DFT results

Within PET-OMat-S (machine-learned potential), rhombohedral V2O3 (-3.6% biaxial strain in the (10-10) plane, other dimensions held) (remark: without LO-TO splitting) is found to have a maximum zone-center phonon frequency (no LO-TO splitting) of 736 cm-1.

Within PET-OMat-S (machine-learned potential), rhombohedral ordered BaGa0.5Al0.5 (R3m, rhombohedral) (+4.5% biaxial strain in the (0001) plane) is found to have a strain energy Es of 24.83 meV/atom and a mean in-plane stress σ∥ (positive = tensile) of 1.938 GPa.

Within optPBE-vdW, orthorhombic ZrV2O4 (Imma, orthorhombic) (on the lattice of TiV2O4) is found to have a highest spin moment of any atom of 2.286 Bohr magnetons.

Within r²SCAN+SOC, cubic Ti6IrBi (Pm-3, cubic) (remark: doubtful: it includes the strain energy of another functional's geometry) is found to have an E_f of -0.4 eV atom⁻¹.

Within HSE12, rocksaline MgMoN2 (+3% biaxial strain in the (0001) plane) is found to have a calculated minimum direct band gap of 2.357 eV.

trigonal SnI2 (P3m1, trigonal) (+3.38% shear strain between [0001] and [1-100]) was studied in r²SCAN+rVV10, where its strain energy Es equals 0.951 meV/atom and its shear stress equals 0.220 GPa.

hexagonal Sc3AlB8 (P6/mmm, hexagonal) was studied in r2SCAN, where its B0 equals 199 GPa.

Within BEEF-vdW, tetragonal Nb2Se (P4/nmm, tetragonal) is found to have a V/N of 20 Å³ per atom. As measured, Nb2Se (C2/m) has a volume of 18.51 Å³/atom (diffraction).

cinnabar-type CdTe (P3121) (-0.5% uniaxial strain along [1-100]) was studied in PET-MAD-S 1.6+D3(BJ) (machine-learned potential), where its V/N equals 31 Å³ per atom. Experimentally, unstrained CdTe (F-43m) has a volume of 34.01 Å³/atom (diffraction).

monoclinic InBiS2 (C2/m, monoclinic) was studied in r2SCAN, where its V/N equals 26 Å³ per atom.

rhombohedral Sc2Zn3Ge (R-3m, rhombohedral) was studied in PBEsol, where its minimum optical phonon frequency ω_min at the Γ point (imaginary modes negative) equals 85.81 cm-1, its phonon-induced electrical resistivity parallel to the basal plane at 300 K equals 28.19 uOhm cm, its phonon-limited resistivity along the c axis at 300 K equals 25.84 uOhm cm, its λe-ph equals 0.358 and its mean free path le of conduction electrons at 300 K equals 5.221 nm.

Within rVV10, monoclinic AsSCl (P2_1/m, monoclinic) is found to have a V/N of 24 Å³ per atom.

Ti2ZnAl3 (P63/mmc) was studied in LDA, where its V/N equals 15 Å³ per atom.

Within LDA, orthorhombic ZrGeO4 (Cmmm, orthorhombic) is found to have a direction-averaged hole mass mh (harmonic mean) of 1.683 m₀.

Within HSE06, orthorhombic Ti2NbAl3 (Cmmm, orthorhombic) is found to have a calculated VBM–CBM gap of 0.0 eV.

trigonal TiNbNi2Zn2 (P-3m1, trigonal) was studied in r2SCAN (remark: without LO-TO splitting), where its maximum zone-center phonon frequency (no LO-TO splitting) equals 320 cm-1.

Within PBEsol, LiLuOS (P4/nmm) (remark: doubtful) is found to have a direction-averaged hole mass mh (harmonic mean) of 0.662 m₀.

Within MS1, tetragonal TaFePtPd (I-4m2, tetragonal) (+2% biaxial strain in the (001) plane) is found to have a DOS near EF (about ±0.2 eV) of 0.501 states/eV per atom, an average Fermi velocity of 3.859 10⁵ m/s, a spin polarisation in the vicinity of the Fermi level of -32.07 %, a highest spin moment of any atom of 2.245 Bohr magnetons, a strain energy Es of 11.12 meV/atom and a mean in-plane stress σ∥ (positive = tensile) of 5.884 GPa.

Within HSE06, Mn2InSbO6 (R3) (on the lattice of Mg2InSbO6) is found to have a net magnetization of 1.0 μ_B/atom.

trigonal SrMg2N2 (P-3m1, trigonal) (+1.5% uniaxial strain along [1-100], other dimensions held) was studied in MN12-SX, where its calculated VBM–CBM gap equals 3.0 eV.

monoclinic K3Rh3TeSe5 (Cm, monoclinic) was studied in PET-OMat-S (machine-learned potential), where its B0 equals 47 GPa.

Within PBEsol+SOC, tetragonal TaRu2Pt (I-4m2, tetragonal) is found to have a DOS near EF (about ±0.2 eV) of 0.678 states/eV per atom.

Within MACE-MPA-0 (machine-learned potential), tetragonal Y3LuCo4C4 (I-42m, tetragonal) is found to have a polycrystalline transverse sound velocity of 3.042 km/s and an elastic Debye temperature θD of 411.6 K.

cubic Cs2CaMgF6 (Fm-3m, cubic) was studied in PBEsol, where its static dielectric constant equals 8.